r2SCAN+rVV10 predicts that rhombohedral Sc₂SeS (space group R3m, No. 160) (remark: doubtful: it includes the strain energy of another functional's geometry) has a formation energy per atom of -1.94 eV atom⁻¹.
Experiment gives unstrained BaS3 (P21212) a volume of 24.16 Å³/atom (diffraction). DFT (PBEsol) gives orthorhombic barium sulfide BaS₃ (space group Aea2, No. 41) (-2.4% uniaxial strain along [010]) a mean atomic volume of 27.1 Å³ per atom.
Experimentally, unstrained CdO (Fm-3m) has a volume of 12.94 Å³/atom (diffraction). PET-OMAD-S (machine-learned potential) gives tetragonal cadmium oxide CdO (space group I4/m, No. 87) (+3.6% uniaxial strain along [100]) a mean atomic volume of 19.2 Å³ per atom.
MEAM (force field) gives Mn (space group R-3m) (+2% biaxial strain in the (0001) plane, other dimensions held) a lowest ω_opt(Γ) (< 0 if imaginary) of 76.09 cm-1.
DFT (PBEsol) predicts that tetragonal Ta-Al compound TaAl₂ (space group P4/mmm, No. 123) has a mean atomic volume of 20.9 Å³ per atom.
AK13 predicts that monoclinic GaSbO₄ (space group P2/c, No. 13) (remark: doubtful) has an orientationally averaged effective hole mass (harmonic average) of 6.893 m_0.
HSE06 hybrid DFT predicts that orthorhombic Ru-Zn-Al compound Ru₂ZnAl₃ (space group Cmmm, No. 65) has a formation energy per atom of -0.66 eV atom⁻¹.
DFT-LDA gives cubic barium scandium tin oxide Ba₂ScSnO₆ (space group Fm3̄m, No. 225) a formation energy per atom of -2.89 eV atom⁻¹.
r2SCAN+SOC predicts that trigonal palladium indium antimonide Pd₉InSb₂ (space group P3̄m1, No. 164) has a mean density of states in a window of roughly ±0.4 eV centred on E_F of 0.357 states/eV per atom.
WC predicts that D022 TaNi₃ (space group I4/mmm, No. 139) has a mean density of states in a window of roughly ±0.2 eV centred on E_F of 0.375 states/eV per atom and a mean Fermi speed of 4.373 10⁵ m/s.
MACE-MPA-0 (machine-learned potential) predicts that TaNiCu2 (space group P4mm) (remark: doubtful: it relaxed to a cell whose proportions differ from the given one's by over 8%) has a bulk modulus of 145 GPa.
r2SCAN meta-GGA predicts that rhombohedral gallium aluminum indium arsenide Ga₂AlIn₂As₅ (space group R3m, No. 160) has a conduction-band effective mass of 0.04 m_0.